With r2SCAN, we obtain for Nb2V2B3 (C2/m) (on the lattice of Nb2V2C3) a density of states within about 0.2 eV of the Fermi level of 0.366 states/eV per atom.
With MACE-MPA-0 (machine-learned potential), we obtain for HfTiFe3Sb2 (R3m, no. 160) a volume of 15.6 Å³ per atom.
Calculations on L21 TaCo2Al (-0.5% (001) biaxial strain) with PET-OMat-S (machine-learned potential) yield a volume of 13.1 Å³ per atom.
With PBEsol, we obtain for Heusler MnCo2Si (+1.2% (001) biaxial strain) a volume of 10.9 Å³ per atom. Measurements on unstrained MnCo2Si (Fm-3m) find a volume of 11.09 Å³/atom (diffraction).